## Mg2Cd2SSe3 (P3m1)
GGA-PBEsol results
remark: without LO-TO splitting
highest Γ-point phonon frequency: 349 cm-1

## CsMg$_{4}$Sb$_{3}$ (P4/mmm), at 2 GPa
r²SCAN results
remark: without LO-TO splitting
highest Γ-point phonon frequency: 289 cm-1

## Al$_{6}$P$_{5}$As (C222), [010] axis strained uniaxially by +1.6%
r²SCAN results
remark: without LO-TO splitting
highest Γ-point phonon frequency: 455 cm-1

## V$_{4}$NbC$_{4}$ (I4/m)
PET-OMat-S (machine-learned potential) results
remark: without LO-TO splitting
highest Γ-point phonon frequency: 701 cm-1

## Al6TeO12 (R-3)
r²SCAN results
remark: without LO-TO splitting
highest Γ-point phonon frequency: 812 cm-1

## KRbAuBr3F (Pm)
r²SCAN results
remark: without LO-TO splitting
highest Γ-point phonon frequency: 283 cm-1

## SrThF$_{6}$ (R$\bar{3}$)
GGA-PBEsol results
remark: without LO-TO splitting
highest Γ-point phonon frequency: 558 cm-1

## L12 Ni$_{3}$Ge
PET-OMat-S (machine-learned potential) results
remark: without LO-TO splitting
highest Γ-point phonon frequency: 287 cm-1

## Sn3Si2Ge (Imm2), -1% biaxial strain in the (001) plane
GFN1-xTB (tight binding) results
remark: without LO-TO splitting
highest Γ-point phonon frequency: 398 cm-1

## CaMnF$_{6}$ (R$\bar{3}$), +1.5% (0001) biaxial strain, out-of-plane dimension fixed
GGA-PBEsol results
remark: without LO-TO splitting
highest Γ-point phonon frequency: 629 cm-1

## WRu$_{3}$ (I4/mmm)
HSE06 results
remark: without LO-TO splitting
highest Γ-point phonon frequency: 223 cm-1

## CaMn2P2 (P-3m1)
GGA-PBEsol results
remark: without LO-TO splitting
highest Γ-point phonon frequency: 406 cm-1

## SnGeO$_{4}$ (Cmmm)
GGA-PBEsol results
remark: without LO-TO splitting
highest Γ-point phonon frequency: 774 cm-1

## SiSe2 (Ibam)
HISS results
remark: without LO-TO splitting
highest Γ-point phonon frequency: 523 cm-1
experiment: SiSe2 (bulk chain structure of edge-sharing tetrahedra, Ibam): highest zone-centre phonon 515 cm⁻¹ (Raman)

## EuLa$_{2}$Ga$_{3}$ (P4/mmm)
r²SCAN results
remark: without LO-TO splitting
highest Γ-point phonon frequency: 125 cm-1

## Sn$_{2}$GeSe$_{3}$ (P3m1), +1.6% (11$\bar{2}$0) biaxial strain, out-of-plane dimension fixed
r²SCAN results
remark: without LO-TO splitting
highest Γ-point phonon frequency: 184 cm-1